CuAuI2 (Pccm)
functional: DFT-HSE06
calculated minimum direct energy gap: 1.91 eV

SmMgCuAs₂ (P3m1, trigonal)
functional: DFT-HSE06
remark: 4f levels left out
calculated minimum direct energy gap: 1.54 eV

LaPSeS₃ (I4₁cd, tetragonal)
functional: r2SCAN+rVV10
calculated minimum direct energy gap: 2.56 eV

cubic perovskite barium lithium fluoride
functional: DFT-r2SCAN
calculated minimum direct energy gap: 7.40 eV
lab value: optical gap 10.08 eV (single crystal, VUV absorption edge)

ordered Ba₀.₅Sr₀.₅Hf₀.₅Zr₀.₅O₃ (P4mm, tetragonal)
functional: DFT-HSE06
calculated minimum direct energy gap: 5.22 eV

Sr2MgWN4 (I-4)
functional: DFT-HSE06
calculated minimum direct energy gap: 3.78 eV

BaTiO₃ (barium metatitanate) (P6₃/mmc, hexagonal)
functional: DFT-r2SCAN
calculated minimum direct energy gap: 2.25 eV
lab value: BaTiO3 (P4mm): smallest direct gap 3.05 eV (298 K, optical absorption)

CuI (Fm-3m)
functional: DFT-HSE06
calculated minimum direct energy gap: 3.13 eV
lab value: CuI (zincblende, F-43m): band gap 3.12 eV (4 K, exciton absorption series)

Ca₂MgTeO₆ (R3̄, rhombohedral)
functional: DFT-HSE06
calculated minimum direct energy gap: 5.32 eV
calculated Eg^SOC: 5.15 eV

CuCl (copper monochloride) (I4/m, tetragonal)
functional: DFT-HSE06
calculated minimum direct energy gap: 3.89 eV
lab value: CuCl (F-43m): band gap 3.4 eV (0 K)

KHgBrCl (I4/mmm)
functional: DFT-HSE06
calculated minimum direct energy gap: 2.59 eV

Ge₂Br (P3̄m1, trigonal)
functional: vdW-DF-cx
calculated minimum direct energy gap: 0.07 eV

InSn₂IBr₄ (I4/mcm, tetragonal)
functional: DFT-HSE06
calculated minimum direct energy gap: 2.20 eV

KBeF3 (Cmc21)
functional: DFT-HSE06
calculated minimum direct energy gap: 9.30 eV

TaOsSb (F-43m)
functional: DFT-HSE06
calculated minimum direct energy gap: 2.35 eV

LiSbP₂Se₆ (P2₁, monoclinic)
functional: DFT-r2SCAN
calculated minimum direct energy gap: 1.88 eV

NaGaTe₂ (I4/mcm, tetragonal)
functional: DFT-HSE06
calculated minimum direct energy gap: 1.04 eV

TiGeTe6 (C2/m)
functional: DFT-HSE06
calculated minimum direct energy gap: 0.75 eV

Cs₃AuI₂ (P3̄m1, trigonal)
functional: DFT-HSE06
calculated minimum direct energy gap: 3.83 eV

CsAlMo2O8 (P-3m1)
functional: DFT-HSE06
calculated minimum direct energy gap: 5.42 eV

LiYMo₃O₈ (P3m1, trigonal)
functional: r2SCAN+U
calculated minimum direct energy gap: 2.05 eV

In₂S₃ (diindium trisulfide) (P3̄m1, trigonal)
functional: DFT-HSE06
calculated minimum direct energy gap: 1.65 eV
lab value: In2S3 (β, I41/amd): smallest direct gap 2.03 eV (300 K, optical)

CsAgSnF6 (P312)
functional: DFT-HSE06
calculated minimum direct energy gap: 4.64 eV

RbBrF2 (C2/m)
functional: DFT-HSE06
calculated minimum direct energy gap: 5.08 eV